Relaxed structures from a DFT study of interstitial Mn in GeO2 (P3121)

They can include metastable forms and reference structures, such as a clean host or a free molecule. Learned potentials proposed many of the starting structures, and made any amorphous part.

A periodic cell (Ge24MnO48, charge +7, net moment 2 μB), relaxed in DD-RSH-CAM with forces of up to 0.18 eV/Å left:
73
Lattice="-4.9875 -8.6387 0 -9.9751 0 0 0 0 -11.3487" pbc="T T T"
Ge -13.672 -6.549 -11.32
Ge -5.86 -1.986 -11.247
Mn -10.214 -7.352 -10.995
O -1.48 -0.932 -10.745
O -8.625 -4.856 -10.561
Ge -7.474 -6.087 -10.485
O -3.907 -5.091 -10.464
O -6.408 -0.463 -10.543
O -11.069 -3.622 -10.45
O -13.854 -7.845 -10.226
O -8.405 -7.582 -10.21
O -6.088 -3.308 -10.202
Ge -9.928 -4.444 -9.516
Ge -2.589 -0.424 -9.534
O -10.663 -6.12 -9.372
Ge -5.102 -4.46 -9.415
Ge -7.779 -0.241 -9.416
O -6.4 -5.754 -9.053
O -8.614 -1.675 -9.04
O -3.833 -1.446 -8.959
O -6.808 -8.33 -8.171
O -11.922 -8.292 -8.049
O -9.54 -3.965 -7.937
O -4.513 -3.924 -7.919
Ge -6.428 -6.808 -7.513
Ge -8.887 -2.42 -7.501
Ge -3.902 -2.366 -7.477
O -4.806 -6.703 -7.05
O -2.316 -2.53 -6.893
Ge -11.51 -7.375 -6.705
O -7.375 -2.679 -6.725
O -9.871 -6.94 -6.581
O -9.795 -1.484 -6.398
O -7.354 -6.028 -6.303
O -12.346 -5.998 -6.154
O -4.85 -1.613 -6.229
Ge -4.04 -5.944 -5.723
Ge -6.434 -1.78 -5.666
Ge -1.387 -1.69 -5.737
Ge -8.873 -6.02 -5.536
O -6.934 -0.046 -5.415
O -4.672 -4.436 -5.19
O -2.044 -0.162 -5.237
O -9.214 -4.458 -4.883
O -4.056 -6.99 -4.322
O -11.302 -2.624 -4.265
O -8.901 -7.047 -3.986
O -6.565 -2.687 -4.043
Ge -12.833 -8.103 -3.903
Ge -7.729 -8.46 -3.716
Ge -5.397 -4.104 -3.683
Ge -10.348 -3.878 -3.7
O -8.544 -0.939 -3.412
O -6.379 -5.362 -3.068
O -3.833 -0.999 -3.148
O -10.956 -5.278 -2.967
O -11.485 -7.913 -2.875
Ge -10.207 -6.793 -2.688
Ge -7.72 -2.195 -2.654
O -6.629 -8.044 -2.488
O -4.382 -3.632 -2.429
O -9.19 -3.22 -2.291
Ge -5.891 -6.603 -1.966
Ge -3.622 -2.189 -1.926
O -4.206 -6.8 -1.587
O -2.017 -2.687 -1.621
O -6.71 -2.327 -1.353
O -9.406 -7.078 -1.224
O -9.449 -2.32 -1.187
O -4.276 -1.606 -0.425
O -11.838 -6.577 -0.332
O -6.307 -6.186 -0.33
Ge -11.042 -2.364 -0.26

A periodic cell (Ge24MnO48, charge +6, net moment 1 μB), relaxed in DD-RSH-CAM with forces of up to 0.20 eV/Å left:
73
Lattice="-4.9875 -8.6387 0 -9.9751 0 0 0 0 -11.3487" pbc="T T T"
Ge -3.853 -6.487 -11.197
O -8.764 -4.76 -10.723
O -6.764 -0.61 -10.711
O -1.629 -0.598 -10.604
O -4.093 -4.998 -10.474
O -11.136 -3.382 -10.299
Ge -8.523 -0.804 -10.347
O -8.856 -7.516 -10.189
O -13.938 -7.82 -10.102
O -6.163 -3.177 -10.099
Mn -10.971 -7.607 -10.021
Ge -9.894 -4.273 -9.556
Ge -2.792 -0.098 -9.437
Ge -5.274 -4.423 -9.325
O -10.828 -5.92 -9.23
O -8.918 -1.912 -9.15
O -3.955 -1.273 -8.989
O -6.372 -5.655 -8.874
O -11.511 -8.261 -8.154
O -6.998 -8.164 -8.046
O -4.426 -3.845 -7.964
O -9.428 -4.073 -7.935
Ge -3.811 -2.299 -7.585
Ge -6.309 -6.694 -7.498
Ge -8.817 -2.511 -7.49
O -2.185 -2.424 -7.095
O -4.703 -6.889 -6.953
O -7.185 -2.549 -7.01
Ge -11.263 -7.529 -6.5
O -9.64 -7.077 -6.535
O -9.672 -1.576 -6.361
O -4.737 -1.51 -6.352
O -12.213 -6.169 -6.25
O -7.12 -6.016 -6.132
Ge -1.314 -1.749 -5.789
Ge -3.876 -6.136 -5.663
Ge -6.247 -1.964 -5.722
Ge -8.688 -6.047 -5.53
O -6.819 -0.209 -5.373
O -1.946 -0.226 -5.265
O -4.38 -4.587 -5.159
O -9.171 -4.47 -5.12
O -11.296 -2.754 -4.38
O -13.797 -7.159 -4.256
O -6.29 -2.807 -4.251
O -8.786 -7.086 -3.991
Ge -7.64 -8.52 -3.763
Ge -12.69 -8.344 -3.785
Ge -5.259 -4.122 -3.752
Ge -10.233 -3.965 -3.841
O -10.986 -5.446 -3.376
O -6.229 -5.416 -3.164
O -8.576 -1.025 -3.179
O -3.759 -1.038 -3.192
O -11.328 -8.051 -2.793
Ge -10.159 -6.801 -2.774
O -6.546 -8.11 -2.533
O -4.239 -3.688 -2.443
O -9.32 -3.573 -2.421
Ge -5.93 -6.614 -1.99
Ge -8.464 -2.2 -1.957
Ge -3.554 -2.209 -1.957
O -1.897 -2.396 -1.5
O -4.298 -6.848 -1.44
O -6.912 -2.492 -1.352
O -9.383 -6.806 -1.28
O -6.695 -6.263 -0.463
O -4.356 -1.654 -0.511
O -9.355 -1.587 -0.414
O -11.948 -6.617 -0.019
Ge -8.334 -6.279 -0.032
Ge -5.912 -2.101 -0.021
Ge -11.14 -2.046 -0.02

A periodic cell (Ge24MnO48, charge +5, net moment 2 μB), relaxed in DD-RSH-CAM:
73
Lattice="-4.9875 -8.6387 0 -9.9751 0 0 0 0 -11.3487" pbc="T T T"
Ge -3.737 -6.377 -11.258
Ge -11.111 -2.109 -11.297
O -8.928 -4.831 -10.769
O -6.782 -0.612 -10.716
O -1.618 -0.62 -10.619
O -4.093 -4.91 -10.529
Ge -8.532 -0.723 -10.355
O -13.958 -7.732 -10.217
O -8.823 -7.555 -10.205
O -11.145 -3.37 -10.17
O -6.207 -3.183 -10.089
Mn -10.936 -7.557 -9.963
Ge -10.066 -4.535 -9.5
Ge -5.274 -4.421 -9.352
Ge -2.771 -0.12 -9.448
O -10.909 -6.011 -9.149
O -9.011 -1.635 -9.052
O -3.917 -1.298 -8.969
O -6.337 -5.681 -8.9
O -11.647 -8.241 -8.163
O -6.966 -8.187 -8.056
O -9.364 -4.07 -8.005
O -4.44 -3.861 -7.97
Ge -8.836 -2.497 -7.561
Ge -3.801 -2.328 -7.575
Ge -6.288 -6.712 -7.522
O -7.188 -2.501 -7.083
O -2.188 -2.489 -7.051
O -4.69 -6.894 -6.939
Ge -11.303 -7.483 -6.56
O -9.66 -7.117 -6.541
O -9.655 -1.683 -6.301
O -4.722 -1.543 -6.337
O -12.208 -6.115 -6.203
O -7.126 -6.048 -6.163
Ge -6.275 -1.936 -5.772
Ge -1.303 -1.812 -5.758
Ge -3.882 -6.113 -5.653
Ge -8.693 -6.083 -5.562
O -6.841 -0.186 -5.417
O -4.418 -4.572 -5.162
O -1.925 -0.28 -5.244
O -9.171 -4.517 -5.115
O -13.788 -7.148 -4.258
O -11.301 -2.808 -4.339
O -6.329 -2.773 -4.294
O -8.762 -7.116 -4.021
Ge -12.694 -8.354 -3.813
Ge -5.293 -4.072 -3.764
Ge -10.208 -4.002 -3.822
Ge -7.587 -8.512 -3.742
O -10.951 -5.48 -3.328
O -6.268 -5.35 -3.155
O -8.592 -1.003 -3.152
O -3.701 -0.996 -3.101
O -11.321 -8.087 -2.824
Ge -10.128 -6.862 -2.791
O -6.453 -8.054 -2.568
O -4.243 -3.646 -2.479
O -9.285 -3.576 -2.425
Ge -5.917 -6.542 -1.979
Ge -8.467 -2.188 -1.934
Ge -3.534 -2.21 -1.903
O -4.262 -6.687 -1.494
O -6.897 -2.485 -1.375
O -1.891 -2.463 -1.427
O -9.285 -6.936 -1.342
O -6.708 -6.214 -0.468
O -4.368 -1.689 -0.469
O -9.343 -1.609 -0.388
O -11.88 -6.501 -0.039
Ge -8.35 -6.303 -0.041
Ge -5.947 -2.092 -0.003

A periodic cell (Ge24MnO48, charge +4, net moment 3 μB), relaxed in DD-RSH-CAM:
73
Lattice="-4.9875 -8.6387 0 -9.9751 0 0 0 0 -11.3487" pbc="T T T"
Ge -3.782 -6.391 -11.274
Ge -11.147 -2.096 -11.278
Ge -5.99 -2.104 -11.341
O -8.974 -4.87 -10.733
O -6.841 -0.612 -10.749
O -4.176 -4.922 -10.563
O -1.644 -0.609 -10.594
Ge -8.566 -0.717 -10.312
O -14.008 -7.728 -10.209
O -8.838 -7.563 -10.192
O -11.165 -3.369 -10.15
O -6.228 -3.159 -10.042
Mn -11.037 -7.623 -9.937
Ge -10.042 -4.463 -9.454
Ge -2.788 -0.108 -9.405
Ge -5.289 -4.41 -9.327
O -10.909 -5.943 -9.001
O -8.99 -1.668 -9.02
O -3.878 -1.334 -8.939
O -6.364 -5.645 -8.835
O -11.487 -8.184 -8.303
O -6.945 -8.166 -8.039
O -9.356 -4.035 -7.953
O -4.358 -3.893 -8
Ge -6.25 -6.704 -7.476
Ge -8.749 -2.475 -7.501
Ge -3.783 -2.35 -7.531
Ge -11.14 -6.77 -7.37
O -2.142 -2.506 -7.062
O -4.627 -6.891 -6.979
O -7.12 -2.616 -7.04
O -9.59 -6.89 -6.686
O -12.15 -5.913 -6.337
O -9.625 -1.68 -6.269
O -4.646 -1.658 -6.229
O -7.039 -6.086 -6.066
Ge -1.277 -1.836 -5.754
Ge -3.767 -6.144 -5.693
Ge -6.262 -1.903 -5.726
Ge -8.644 -6.051 -5.548
O -6.953 -0.369 -5.344
O -4.351 -4.625 -5.168
O -1.917 -0.311 -5.237
O -9.098 -4.492 -5.046
O -13.674 -7.146 -4.295
O -6.307 -2.855 -4.288
O -11.287 -2.827 -4.332
O -8.799 -7.156 -4.058
Ge -12.665 -8.457 -3.885
Ge -7.631 -8.549 -3.76
Ge -5.266 -4.133 -3.801
Ge -10.197 -4.014 -3.793
O -10.951 -5.493 -3.341
O -6.258 -5.408 -3.19
O -3.732 -1.044 -3.114
O -8.674 -0.938 -3.037
O -11.359 -8.122 -2.787
Ge -10.174 -6.912 -2.823
O -6.54 -8.086 -2.544
O -4.246 -3.705 -2.473
O -9.334 -3.57 -2.365
Ge -5.958 -6.578 -1.99
Ge -3.574 -2.251 -1.907
Ge -8.509 -2.174 -1.901
O -4.311 -6.739 -1.495
O -9.345 -6.926 -1.352
O -1.933 -2.473 -1.397
O -6.954 -2.537 -1.335
O -6.761 -6.213 -0.488
O -4.414 -1.717 -0.477
O -9.384 -1.62 -0.334
O -11.925 -6.445 -0.04
Ge -8.397 -6.335 -0.047

A periodic cell (Ge24MnO48, charge +3, net moment 4 μB), relaxed in DD-RSH-CAM:
73
Lattice="-4.9875 -8.6387 0 -9.9751 0 0 0 0 -11.3487" pbc="T T T"
Ge -3.855 -6.384 -11.324
Ge -8.385 -6.156 -11.258
O -4.305 -4.855 -10.751
O -6.732 -0.466 -10.829
O -1.766 -0.441 -10.801
O -8.907 -4.629 -10.739
Mn -10.68 -7.416 -10.405
O -13.981 -7.561 -10.067
O -11.099 -3.016 -10.056
O -8.7 -7.36 -9.98
O -6.213 -3.009 -10.007
Ge -7.931 -0.137 -9.55
Ge -10.001 -4.172 -9.482
Ge -5.261 -4.314 -9.411
Ge -2.667 -0.069 -9.4
O -10.843 -5.68 -9.151
O -6.303 -5.587 -8.912
O -3.756 -1.277 -8.896
O -8.71 -1.387 -8.785
O -11.542 -7.913 -8.748
O -6.73 -8.174 -8.089
O -4.243 -3.872 -8.111
O -9.224 -3.891 -7.996
Ge -11.063 -6.567 -7.634
Ge -6.194 -6.639 -7.538
Ge -3.623 -2.373 -7.549
Ge -8.583 -2.421 -7.384
O -1.991 -2.581 -7.064
O -9.558 -6.965 -6.978
O -4.577 -6.868 -7.028
O -6.943 -2.568 -6.974
O -12.094 -5.985 -6.451
O -7.1 -6.032 -6.221
O -4.463 -1.726 -6.203
O -9.497 -1.764 -6.112
Ge -3.674 -6.223 -5.722
Ge -1.173 -1.975 -5.672
Ge -8.679 -6.305 -5.624
Ge -6.056 -1.951 -5.625
O -1.794 -0.456 -5.183
O -6.706 -0.421 -5.186
O -9.364 -4.824 -5.1
O -4.211 -4.708 -5.147
O -13.585 -7.262 -4.358
O -8.752 -7.362 -4.274
O -11.272 -3.024 -4.311
O -6.186 -2.993 -4.275
Ge -12.644 -8.596 -3.836
Ge -5.182 -4.29 -3.786
Ge -2.763 -0.049 -3.835
Ge -10.231 -4.248 -3.736
O -6.191 -5.614 -3.346
O -3.753 -1.318 -3.258
O -8.68 -1.188 -3.237
O -11.216 -5.474 -3.007
O -11.632 -8.163 -2.483
O -6.776 -8.227 -2.484
O -4.248 -3.885 -2.394
O -9.22 -3.79 -2.43
Ge -6.081 -6.734 -2.074
Ge -3.612 -2.367 -1.911
Ge -8.608 -2.276 -1.92
Ge -11.225 -6.66 -1.826
O -4.487 -6.916 -1.462
O -7.012 -2.581 -1.369
O -2.005 -2.579 -1.347
O -9.819 -6.917 -0.714
O -6.913 -6.105 -0.674
O -4.497 -1.703 -0.565
O -9.464 -1.654 -0.546
O -12.103 -6.411 -0.308
Ge -6.086 -2.045 -0.06
Ge -1.113 -1.919 -0.046

A periodic cell (Ge24MnO48, charge +2, net moment 5 μB), relaxed in DD-RSH-CAM:
73
Lattice="-4.9875 -8.6387 0 -9.9751 0 0 0 0 -11.3487" pbc="T T T"
O -4.181 -4.83 -10.778
O -9.073 -4.717 -10.773
O -1.678 -0.485 -10.771
O -6.807 -0.548 -10.716
Mn -10.645 -7.476 -10.406
O -8.589 -7.336 -10.091
O -13.82 -7.458 -10.033
O -11.183 -3.114 -10.03
O -6.222 -3.108 -10.036
Ge -10.109 -4.303 -9.455
Ge -5.184 -4.345 -9.457
Ge -7.928 -0.122 -9.414
Ge -2.628 -0.017 -9.436
O -10.961 -5.776 -9.041
O -6.2 -5.618 -8.924
O -3.752 -1.2 -8.919
O -8.859 -1.373 -8.804
O -11.668 -8.119 -8.371
O -6.708 -8.165 -8.086
O -4.215 -3.824 -8.146
O -9.259 -3.931 -8.023
Ge -3.647 -2.306 -7.585
Ge -11.126 -6.688 -7.536
Ge -6.144 -6.641 -7.538
Ge -8.668 -2.432 -7.436
O -2.03 -2.51 -7.052
O -4.536 -6.866 -6.994
O -7.02 -2.56 -7.023
O -9.555 -6.979 -6.95
O -12.05 -5.991 -6.307
O -7.073 -6.021 -6.24
O -4.533 -1.699 -6.248
O -9.529 -1.779 -6.118
Ge -3.66 -6.222 -5.665
Ge -6.13 -1.934 -5.684
Ge -1.201 -1.938 -5.658
Ge -8.657 -6.28 -5.644
O -6.775 -0.417 -5.199
O -9.311 -4.775 -5.144
O -4.212 -4.693 -5.138
O -1.79 -0.419 -5.131
O -13.652 -7.281 -4.315
O -8.719 -7.298 -4.259
O -11.284 -3.017 -4.321
O -6.222 -2.979 -4.328
Ge -12.676 -8.601 -3.815
Ge -7.729 -8.616 -3.775
Ge -10.237 -4.259 -3.794
Ge -5.2 -4.248 -3.802
O -6.161 -5.597 -3.342
O -11.229 -5.517 -3.152
O -8.704 -1.204 -3.219
O -3.743 -1.243 -3.211
O -11.622 -8.171 -2.509
O -9.241 -3.824 -2.464
O -6.743 -8.158 -2.435
O -4.292 -3.816 -2.406
Ge -6.029 -6.667 -2.023
Ge -11.088 -6.665 -1.923
Ge -8.632 -2.318 -1.921
Ge -3.66 -2.313 -1.874
O -4.436 -6.906 -1.434
O -7.03 -2.592 -1.372
O -2.062 -2.581 -1.313
O -9.58 -6.912 -1.084
O -6.85 -5.97 -0.656
O -9.491 -1.758 -0.535
O -4.565 -1.669 -0.539
O -11.962 -6.351 -0.419
Ge -3.687 -6.355 -0.004
Ge -8.397 -6.152 -0.044
Ge -6.152 -2.051 -0.022
Ge -11.101 -2.002 -0.002

A periodic cell (Ge24MnO48, charge +1, net moment 4 μB), relaxed in DD-RSH-CAM with forces of up to 0.12 eV/Å left:
73
Lattice="-4.9875 -8.6387 0 -9.9751 0 0 0 0 -11.3487" pbc="T T T"
Ge -3.965 -6.33 -11.289
Ge -11.108 -1.985 -11.264
O -9.421 -4.914 -10.902
O -1.776 -0.49 -10.768
Mn -10.555 -6.956 -10.675
O -6.644 -0.336 -10.686
O -4.002 -4.748 -10.578
O -8.775 -7.338 -10.274
O -6.17 -2.972 -10.086
O -13.896 -7.528 -10.017
O -11.163 -3.051 -9.901
Ge -7.787 -8.554 -9.527
Ge -10.13 -4.336 -9.466
Ge -5.164 -4.208 -9.435
Ge -7.855 -0.074 -9.423
O -10.948 -5.875 -9.011
O -6.27 -5.416 -8.927
O -8.702 -1.458 -8.928
O -3.793 -1.164 -8.89
O -6.883 -7.987 -8.19
O -11.818 -8.196 -8.13
O -9.201 -3.991 -8.079
O -4.277 -3.73 -8.048
Ge -6.247 -6.511 -7.612
Ge -11.144 -6.764 -7.476
Ge -8.59 -2.474 -7.536
Ge -3.637 -2.229 -7.543
O -4.643 -6.779 -7.058
O -6.967 -2.651 -7.04
O -2.022 -2.489 -7.034
O -9.591 -7.03 -6.835
O -12.102 -5.974 -6.322
O -7.133 -5.913 -6.263
O -9.466 -1.844 -6.21
O -4.522 -1.639 -6.193
Ge -3.729 -6.208 -5.731
Ge -11.094 -1.954 -5.677
Ge -6.13 -1.953 -5.708
Ge -8.658 -6.283 -5.579
O -6.86 -0.469 -5.263
O -1.648 -0.4 -5.189
O -4.191 -4.679 -5.121
O -9.431 -4.856 -5.036
O -13.778 -7.355 -4.443
O -11.25 -2.977 -4.303
O -6.216 -2.975 -4.33
O -8.504 -7.269 -4.188
Ge -7.796 -0.014 -3.902
Ge -7.464 -8.565 -3.764
Ge -5.157 -4.203 -3.783
Ge -10.329 -4.285 -3.688
O -8.802 -1.248 -3.257
O -6.037 -5.564 -3.217
O -3.505 -1.151 -3.164
O -11.452 -5.418 -3.045
O -11.713 -8.196 -2.637
O -6.323 -8.177 -2.529
O -9.257 -3.822 -2.414
O -4.249 -3.706 -2.421
Ge -5.508 -6.737 -2.086
Ge -11.619 -6.659 -1.884
Ge -8.67 -2.29 -1.895
Ge -3.563 -2.247 -1.859
O -13.731 -6.703 -1.76
O -7.049 -2.427 -1.341
O -2.017 -2.635 -1.232
O -9.993 -6.946 -1.107
Ge -8.371 -6.029 -0.582
O -4.508 -1.579 -0.579
O -9.514 -1.713 -0.507
O -5.697 -6.434 -0.396
O -12.078 -6.308 -0.181
Ge -6.098 -1.862 -0.032

A periodic cell (Ge24MnO48, net moment 5 μB), relaxed in DD-RSH-CAM with forces of up to 0.15 eV/Å left:
73
Lattice="-4.9875 -8.6387 0 -9.9751 0 0 0 0 -11.3487" pbc="T T T"
Ge -11.099 -2.016 -11.275
O -9.266 -4.768 -10.883
O -1.687 -0.495 -10.772
O -6.74 -0.451 -10.704
Mn -10.599 -7.269 -10.556
O -3.952 -4.745 -10.61
O -8.59 -7.25 -10.242
O -13.879 -7.486 -10.066
O -6.178 -3.037 -10.083
O -11.17 -3.063 -9.911
Ge -7.667 -8.504 -9.534
Ge -10.109 -4.34 -9.484
Ge -5.12 -4.251 -9.465
Ge -7.907 -0.056 -9.433
O -10.986 -5.777 -8.978
O -6.229 -5.422 -8.885
O -8.768 -1.401 -8.876
O -3.741 -1.085 -8.911
O -11.783 -8.141 -8.215
O -6.744 -8.039 -8.162
O -9.226 -3.953 -8.059
O -4.266 -3.687 -8.082
Ge -6.182 -6.53 -7.592
Ge -3.646 -2.179 -7.584
Ge -11.138 -6.706 -7.506
Ge -8.626 -2.447 -7.509
O -4.566 -6.747 -7.06
O -6.998 -2.599 -7.02
O -2.043 -2.446 -7.031
O -9.574 -7.012 -6.892
O -12.054 -5.992 -6.266
O -7.094 -5.972 -6.242
O -9.497 -1.803 -6.183
O -4.543 -1.602 -6.231
Ge -3.688 -6.21 -5.694
Ge -6.133 -1.929 -5.689
Ge -1.153 -1.92 -5.665
Ge -8.657 -6.29 -5.617
O -6.846 -0.453 -5.205
O -9.386 -4.829 -5.098
O -4.188 -4.699 -5.072
O -1.697 -0.388 -5.128
O -13.795 -7.39 -4.464
O -11.268 -2.994 -4.33
O -6.201 -2.987 -4.339
O -8.612 -7.294 -4.231
Ge -12.781 -8.624 -3.842
Ge -10.315 -4.296 -3.753
Ge -5.194 -4.243 -3.752
Ge -7.576 -8.564 -3.731
O -6.141 -5.561 -3.202
O -8.784 -1.255 -3.247
O -3.589 -1.199 -3.181
O -11.405 -5.469 -3.137
O -11.697 -8.179 -2.597
O -9.273 -3.834 -2.465
O -6.524 -8.149 -2.441
O -4.288 -3.741 -2.385
Ge -5.701 -6.709 -1.983
Ge -11.377 -6.646 -1.884
Ge -8.671 -2.327 -1.911
O -3.966 -6.835 -1.819
Ge -3.605 -2.27 -1.848
O -7.049 -2.507 -1.377
O -9.829 -6.922 -1.157
O -2.043 -2.622 -1.244
O -4.554 -1.603 -0.569
Ge -8.336 -6.027 -0.481
O -9.508 -1.757 -0.525
O -12.101 -6.282 -0.337
O -5.729 -6.317 -0.3
Ge -3.926 -6.324 -0.056
Ge -6.142 -1.95 -0.039

A periodic cell (Ge24MnO48, charge -1, net moment 4 μB), relaxed in DD-RSH-CAM with forces of up to 0.13 eV/Å left:
73
Lattice="-4.9875 -8.6387 0 -9.9751 0 0 0 0 -11.3487" pbc="T T T"
Ge -13.536 -6.461 -11.313
O -10.324 -5.329 -11.338
Ge -1.193 -2.002 -11.321
Ge -6.185 -1.942 -11.296
O -4.297 -4.922 -10.838
O -1.828 -0.496 -10.811
Mn -11.081 -7.093 -10.718
O -6.859 -0.463 -10.631
O -8.897 -7.378 -10.317
O -8.387 -4.616 -10.297
O -14.091 -7.579 -9.953
O -11.08 -3.085 -10.01
O -6.101 -2.971 -9.955
Ge -10.03 -4.448 -9.697
Ge -7.857 -8.555 -9.585
Ge -5.197 -4.362 -9.51
Ge -8.043 -0.114 -9.331
O -11.091 -5.802 -9.038
O -3.831 -1.204 -8.959
O -6.236 -5.525 -8.834
O -8.827 -1.522 -8.841
O -6.938 -8.075 -8.211
O -4.163 -3.863 -8.215
O -11.928 -8.151 -8.138
O -9.551 -4.04 -8.009
Ge -11.221 -6.679 -7.564
Ge -6.231 -6.654 -7.573
Ge -3.699 -2.318 -7.649
Ge -8.786 -2.62 -7.504
O -9.655 -6.997 -6.959
O -4.655 -6.955 -6.953
O -7.15 -2.817 -7.01
O -2.121 -2.494 -7.017
O -12.134 -5.961 -6.313
O -4.668 -1.782 -6.334
O -7.137 -6.068 -6.234
O -9.575 -1.865 -6.171
Ge -6.252 -2.064 -5.757
Ge -8.731 -6.323 -5.672
Ge -3.728 -6.264 -5.68
Ge -1.225 -1.99 -5.649
O -6.918 -0.545 -5.337
O -9.337 -4.831 -5.092
O -4.323 -4.759 -5.12
O -1.767 -0.459 -5.11
O -8.776 -7.425 -4.368
O -13.64 -7.319 -4.338
O -11.3 -3.073 -4.314
O -6.278 -3.027 -4.331
Ge -12.625 -8.623 -3.877
Ge -7.718 -8.621 -3.76
Ge -5.286 -4.309 -3.763
Ge -10.272 -4.324 -3.735
O -6.222 -5.637 -3.242
O -3.706 -1.293 -3.246
O -8.693 -1.166 -3.219
O -11.252 -5.567 -3.098
O -11.378 -8.264 -2.774
O -6.692 -8.199 -2.464
O -9.221 -3.767 -2.49
O -4.365 -3.799 -2.407
Ge -10.865 -6.804 -1.922
Ge -6.091 -6.697 -1.873
Ge -8.669 -2.258 -1.908
Ge -3.712 -2.311 -1.871
O -9.128 -6.762 -1.659
O -4.479 -6.964 -1.376
O -2.14 -2.619 -1.272
O -7.092 -2.506 -1.282
O -9.597 -1.685 -0.59
O -4.629 -1.598 -0.588
O -6.906 -6.03 -0.535
Ge -8.598 -5.949 -0.127

A periodic cell (Ge24MnO48, charge -2, net moment 5 μB), relaxed in DD-RSH-CAM with forces of up to 0.19 eV/Å left:
73
Lattice="-4.9875 -8.6387 0 -9.9751 0 0 0 0 -11.3487" pbc="T T T"
O -10.317 -5.289 -11.321
Ge -1.204 -2.003 -11.309
Ge -6.266 -1.887 -11.268
Ge -13.614 -6.371 -11.174
Mn -11.157 -7.057 -10.784
O -4.493 -4.839 -10.826
O -1.849 -0.494 -10.824
O -6.987 -0.424 -10.645
O -8.899 -7.346 -10.325
O -8.35 -4.588 -10.347
O -11.035 -3.048 -9.977
O -6.178 -2.849 -9.871
O -14.265 -7.564 -9.849
Ge -9.994 -4.442 -9.724
Ge -7.859 -8.513 -9.602
Ge -5.31 -4.274 -9.463
Ge -8.121 -0.045 -9.309
O -11.062 -5.759 -9.026
O -3.812 -1.168 -8.945
O -8.834 -1.486 -8.789
O -6.306 -5.447 -8.745
O -11.943 -8.108 -8.161
O -6.922 -8.056 -8.226
O -4.194 -3.822 -8.213
O -9.505 -4.051 -8.031
Ge -11.2 -6.657 -7.582
Ge -6.206 -6.653 -7.565
Ge -3.683 -2.293 -7.649
Ge -8.759 -2.634 -7.506
O -4.624 -6.936 -6.955
O -7.12 -2.903 -7.042
O -2.113 -2.504 -7.012
O -9.649 -7.012 -6.944
O -12.112 -5.946 -6.318
O -4.658 -1.779 -6.329
O -7.097 -6.124 -6.195
O -9.555 -1.931 -6.149
Ge -6.25 -2.107 -5.798
Ge -8.704 -6.35 -5.663
Ge -3.693 -6.266 -5.668
Ge -1.204 -2.051 -5.629
O -7.041 -0.627 -5.49
O -9.265 -4.839 -5.095
O -4.305 -4.773 -5.091
O -1.726 -0.518 -5.078
O -8.722 -7.469 -4.379
O -13.605 -7.349 -4.353
O -6.266 -3.04 -4.35
O -11.294 -3.156 -4.322
Ge -7.58 -0.03 -3.963
Ge -10.252 -4.408 -3.736
Ge -5.287 -4.319 -3.747
Ge -2.679 -0.001 -3.733
O -11.19 -5.699 -3.196
O -6.219 -5.641 -3.215
O -3.656 -1.3 -3.196
O -8.66 -1.159 -3.234
O -11.158 -8.383 -3.08
O -6.617 -8.211 -2.46
O -9.236 -3.766 -2.498
O -4.397 -3.783 -2.387
Ge -10.812 -6.979 -1.973
Ge -8.69 -2.255 -1.929
O -9.026 -6.674 -1.751
Ge -6.07 -6.696 -1.831
Ge -3.753 -2.305 -1.819
O -4.463 -6.91 -1.31
O -7.126 -2.505 -1.261
O -2.2 -2.656 -1.2
O -9.637 -1.664 -0.634
O -4.694 -1.581 -0.558
O -6.886 -6.064 -0.481
Ge -8.607 -5.932 -0.18

A periodic cell (Ge24MnO48, charge -3, net moment 4 μB), relaxed in DD-RSH-CAM with forces of up to 0.16 eV/Å left:
73
Lattice="-4.9875 -8.6387 0 -9.9751 0 0 0 0 -11.3487" pbc="T T T"
Ge -1.203 -2.054 -11.333
Ge -6.185 -1.789 -11.308
O -10.47 -5.286 -11.21
O -1.842 -0.547 -10.863
Mn -11.798 -6.708 -10.833
Ge -4.361 -6.474 -10.818
O -4.725 -4.744 -10.759
O -6.736 -0.264 -10.744
O -8.809 -7.362 -10.263
O -8.436 -4.681 -10.288
O -11.06 -3.044 -9.957
O -6.274 -2.699 -9.862
Ge -7.776 -8.532 -9.58
O -5.454 -7.094 -9.631
Ge -10.03 -4.438 -9.619
Ge -5.472 -4.118 -9.348
Ge -12.777 -8.493 -9.247
O -3.773 -1.202 -8.999
O -11.095 -5.74 -8.898
O -8.65 -1.318 -8.89
O -6.454 -5.101 -8.38
O -4.162 -3.762 -8.256
O -7.037 -8.122 -8.081
O -11.561 -8.311 -7.963
O -9.495 -3.872 -8.008
Ge -6.016 -6.712 -7.895
Ge -3.606 -2.263 -7.67
Ge -8.659 -2.457 -7.604
Ge -11.002 -6.746 -7.5
O -4.401 -6.926 -7.201
O -7.053 -2.754 -7.058
O -2.029 -2.502 -7.057
O -9.384 -6.879 -7.004
O -4.54 -1.779 -6.3
O -9.47 -1.727 -6.258
O -6.74 -6.367 -6.224
O -11.96 -6.107 -6.224
Ge -13.603 -6.364 -5.778
Ge -6.139 -2.089 -5.781
Ge -8.352 -6.385 -5.722
Ge -11.058 -2.036 -5.707
O -6.841 -0.611 -5.319
O -4.182 -4.852 -5.169
O -8.912 -4.873 -5.09
O -1.681 -0.595 -5.03
O -11.062 -3.217 -4.469
O -13.683 -7.453 -4.447
O -8.665 -7.488 -4.428
O -6.171 -3.13 -4.405
Ge -10.048 -4.472 -3.858
Ge -7.658 -0.079 -3.909
Ge -5.197 -4.432 -3.85
Ge -2.73 -0.097 -3.773
O -11.098 -5.711 -3.392
O -6.132 -5.766 -3.345
O -3.701 -1.416 -3.262
O -8.713 -1.291 -3.283
O -11.451 -8.341 -2.78
O -9.162 -3.873 -2.491
O -4.319 -3.926 -2.461
O -6.782 -8.257 -2.428
Ge -11.155 -6.769 -1.949
Ge -6.259 -6.709 -1.891
Ge -3.708 -2.435 -1.879
Ge -8.654 -2.34 -1.927
O -9.419 -6.882 -1.551
O -2.134 -2.728 -1.276
O -7.074 -2.449 -1.277
O -4.774 -7.005 -1.098
O -7.19 -5.85 -0.779
O -9.627 -1.75 -0.655
O -4.586 -1.736 -0.586
Ge -8.799 -6.027 -0.108
